Simulation summary

At the GW (G0W0 from PBE) level, antifluorite Na2Te shows a calculated minimum direct band gap of 3.400 eV.
According to DFT-PBE, hafnium niobium titanium carbide (Hf2NbTi2C5) (space group R3m) has an atomic volume of 11.4 Å3/atom.
According to DFT-r2SCAN, yttrium scandium indium phosphide (Y3Sc2InP6) (space group P3m1) has an elastic stiffness coefficient c33 of 162.3 GPa, an elastic stiffness coefficient c44 of 50.43 GPa, a Poisson's ratio νH in the Hill approximation of 0.257, an aggregate compressional wave velocity VP of 6.200 km/s, a polycrystalline transverse sound velocity of 3.548 km/s and a Debye characteristic temperature from elastic data of 423.9 K.
According to DFT-PBE, potassium copper bismuth bromide (K2CuBiBr6) (space group Fm-3m) has a CBM effective mass of 0.28 m_0.
According to DFT-PBEsol, sodium bismuth sulfide (NaBiS2) (space group Fdd2) has an atomic volume of 23.1 Å3/atom.
According to DFT-PBE, cubic LaFeO3 (space group Pm-3m) has a net spin moment of 0.61 Bohr magnetons per atom. Experimentally, LaFeO3 (orthorhombic perovskite, Pnma) has a saturation moment per atom of 0.0088 μB (single crystal, in a saturating field, weak ferromagnetic moment of canted antiferromagnet, bulk).
According to PET-MAD-S 1.6 (machine-learned potential), tetragonal TiCaO3 perovskite (-2% biaxial strain in the (001) plane) has an energy difference ΔE with respect to the unstrained lattice of 9.466 meV atom⁻¹ and an average in-plane stress (tensile positive) of -7.012 GPa.
At the DFT-PBEsol level, Y3C2Br (space group P-3m1) shows an atomic volume of 18.9 Å3/atom.
At the DFT-PBE level, iron aluminum boride (Fe3AlB) (space group Pm-3m) shows a net spin moment of 0.82 Bohr magnetons per atom.
At the SCAN level, MoPI (space group P-6m2) (at 1.5 GPa) shows an average DOS within approximately ±0.2 eV of the Fermi level of 0.742 states/eV per atom.
According to PET-OMat-S+D3(BJ) (machine-learned potential), scandium gallium oxide (ScGa3O6) (space group Cm) (+3% biaxial strain in the (001) plane) has an atomic volume of 11.9 Å3/atom.
At the SevenNet-0 (machine-learned potential) level, Ta2HfCN2 (space group P3m1) (remark: without LO-TO splitting) shows a highest optical phonon frequency at Γ of 514 1/cm.
According to RPBE, monoclinic SrC2 (remark: without LO-TO splitting) has a highest optical phonon frequency at Γ of 1855 1/cm. When SrC2 (I4/mmm) is measured, the highest zone-centre phonon is 1852 cm⁻¹ (Raman).
According to DFT-PBEsol, B4 MgO (-2.4% uniaxial strain along [1-100]) has an energy difference ΔE with respect to the unstrained lattice of 2.362 meV atom⁻¹ and a σ_uniaxial (tensile > 0) of -2.601 GPa.
According to AM05, the Ti-Nb compound TiNb5 (space group P2/m) (on the lattice of ZrNb5) has an average DOS within approximately ±0.2 eV of the Fermi level of 1.620 states/eV per atom.
At the DFT-PBE level, cadmium mercury sulfide (CdHg2S3) (space group P3m1) shows an incompressibility of 51 GPa.
At the DFT-PBE level, ZnPbSeTe (space group R3m) shows a minimum optical phonon frequency ω_min at the Γ point (imaginary modes negative) of 20.36 1/cm.
According to PET-OMat-S (machine-learned potential), thorium ruthenium germanide (ThRu2Ge2) (space group I4/mmm) (+1.6% uniaxial strain along [110], other dimensions held) has an energy difference ΔE with respect to the unstrained lattice of 4.269 meV atom⁻¹ and a σ_uniaxial (tensile > 0) of 4.455 GPa.
At the MACE-MPA-0 (machine-learned potential) level, Ti2N2O (space group Cmc21) shows a minimum optical phonon frequency ω_min at the Γ point (imaginary modes negative) of 79.78 1/cm.
According to PET-OMAD-S+D3(BJ) (machine-learned potential), TiSi3C4 (space group R3m) has a Hill-averaged shear modulus GH of 89.60 GPa, a modulus of elasticity (Hill average) of 234.2 GPa, an elastic stiffness coefficient c11 of 396.8 GPa, an elastic stiffness coefficient c12 of 114.7 GPa, an elastic stiffness coefficient c13 of 88.05 GPa and an elastic stiffness coefficient c33 of 443.4 GPa.
At the DFT-PBE level, strontium vanadium niobium oxide (Sr2VNbO6) (space group P4/mmm) shows an average DOS within approximately ±0.2 eV of the Fermi level of 0.274 states/eV per atom, a spin polarisation near the Fermi level of 55.44 % and a largest single-site spin moment (m_max) of 1.275 μ_B.
At the PET-OMat-S+D3(BJ) (machine-learned potential) level, yttrium scandium gallium nitride (YScGaN3) (space group P3m1) (-1.5% biaxial strain in the (0001) plane) shows an atomic volume of 11.4 Å3/atom.
At the DFT-PBEsol level, Al2GaAsSb2 (space group P3m1) shows an incompressibility of 58 GPa.
At the DFT-PBEsol level, InSbTe4 (space group Cmmm) shows an atomic volume of 34.8 Å3/atom.
According to revPBE, Ti4LaPb2NaO12 (space group P-42m) (remark: doubtful: it includes the strain energy of another functional's geometry) has an E_form of -2.51 eV per atom.
According to PW91, A15 Nb3Ga (space group Pm-3n) has a calculated electronic band gap of 0.00 eV. When it is measured, the band gap is 0 eV (a metal, no gap).
At the DFT-PBEsol level, GeSiSb2O (space group Cc) (+2% uniaxial strain along [001], other dimensions held) shows a nearest-neighbor distance averaged over all atoms of 2.082 angstrom, a min. O–1NN distance of 1.657 angstrom and a longest center-to-vertex distance in the O coordination polyhedron of 1.865 angstrom.
At the PBE+D3(BJ) level, Re4S5SeTe2 (space group P3m1) (at 2 GPa) shows a calculated electronic band gap of 0.00 eV.
At the MEAM (force field) level, α-Ti (space group P63/mmc) shows a Debye characteristic temperature from elastic data of 387.8 K. When it is measured, the Debye temperature is 420 K (α, calorimetric).
According to DFT-r2SCAN, L12 Ag3Au has an average DOS within approximately ±0.2 eV of the Fermi level of 0.257 states/eV per atom, a Hill-averaged shear modulus GH of 30.23 GPa, a modulus of elasticity (Hill average) of 83.39 GPa, an elastic stiffness coefficient c11 of 138.2 GPa, an elastic stiffness coefficient c12 of 104.0 GPa and an elastic stiffness coefficient c44 of 44.28 GPa.
At the PBE+D3(BJ) level, ReWS2Te2 (space group P-6m2) shows an E_form of -0.19 eV per atom.
At the revPBE+D3 level, Ga5SbAs6 (space group Pmm2) shows an average DOS within approximately ±0.4 eV of the Fermi level of 0.183 states/eV per atom.